The point defect V_In^× in tetragonal Pd5InAs (space group P4/mmm, No. 123) (28-atom host supercell) was studied in DFT-PBEsol, where its mean outward shift of the defect site's first shell of neighbours equals -0.031 Å and its largest shift of a host atom equals 0.050 Å.

Within PBE+D3(BJ), triclinic SbI3Cl8 (space group P-1, No. 2) is found to have a theoretical widest gap near the Fermi level of 0.891 eV and a theoretical gap between filled and empty levels of 0.891 eV.

Zn substituting for Al in wurtzite AlAs (space group P63mc) (5.56% Zn) was studied in RPBE, where its theoretical widest gap near the Fermi level equals 1.844 eV and its theoretical gap between filled and empty levels equals 0.000 eV. Experiment gives undoped AlAs (cubic, F-43m) a band gap of 2.16 eV (indirect).

Ta substituting for Zr (site 2 of 2) in ZrSnSSe3 (space group Cm) (1 in 6) was studied in DFT-PBE (remark: doubtful: it includes the strain energy of another functional's geometry), where its substitution energy equals 1.98 eV.

Within PBE+D3(BJ), tetragonal CdTeMoO6 (space group P-42_1m, No. 113) is found to have a volume of 14.2 Å³/atom. As measured, it has a volume of 14.05 Å³/atom (diffraction).

A (001) slab of tetragonal ScAg2 (space group I4/mmm, No. 139) (9.0 Å thick layer) was studied in optB88-vdW, where its density of states within about 0.2 eV of the Fermi level equals 0.957 states/eV per atom.

Within PW91, the (11-20) surface of YSeH (space group P-6m2) (7.6 Å film) is found to have a surface energy of 0.97 J/m2.

A freestanding sheet of Ga2TeSe was studied in DFT-PBE, where its lattice constant a equals 3.980 Å, its mean distance to the nearest neighbour equals 2.540 Å, its height between the outermost atoms equals 4.922 Å and its mean distance from Se to its 3 nearest neighbours equals 2.550 Å.

Within hybrid DFT (HSE06), the (110) surface of HgTe (space group F-43m) (11.5 Å film) is found to have an electron affinity of 4.32 eV. In experiments on HgTe (F-43m), the electron affinity is 5.5 eV.

Within DFT-PBEsol, a (11-20) slab of rhombohedral Ga2CS (space group R3m, No. 160) (8.8 Å thick layer) is found to have an electron affinity of 4.24 eV.

A (111) surface slab of Ni3Fe (thickness ≈ 8 Å, Pd substituted for the outermost Ni) was studied in revPBE (remark: doubtful), where its work function equals 4.92 eV.

trigonal Nb3Mn8Al (space group P3m1, No. 156) was studied in DFT-PBE, where its volume equals 12.9 Å³/atom.

A freestanding sheet of monoclinic W2MoS6 (space group Cm, No. 8) (layer count 2) was studied in rev-vdW-DF2 (remark: doubtful), where its ionization energy equals 5.38 eV.

rhombohedral nickel monoaluminide (NiAl) (space group R-3m, No. 166) was studied in DFT-PBEsol, where its density of states within about 0.4 eV of the Fermi level equals 0.441 states/eV per atom.

Within DFT-PBE, Zr3VO8 (space group Immm) is found to have a net magnetic moment of 0.08 μB/atom.

Within r²SCAN+rVV10, the point defect V_Te^× in tetragonal Zn3SeTe2 (space group I-4m2, No. 119) (30-atom host supercell) is found to have a theoretical widest gap near the Fermi level of 1.752 eV and a theoretical gap between filled and empty levels of 1.752 eV.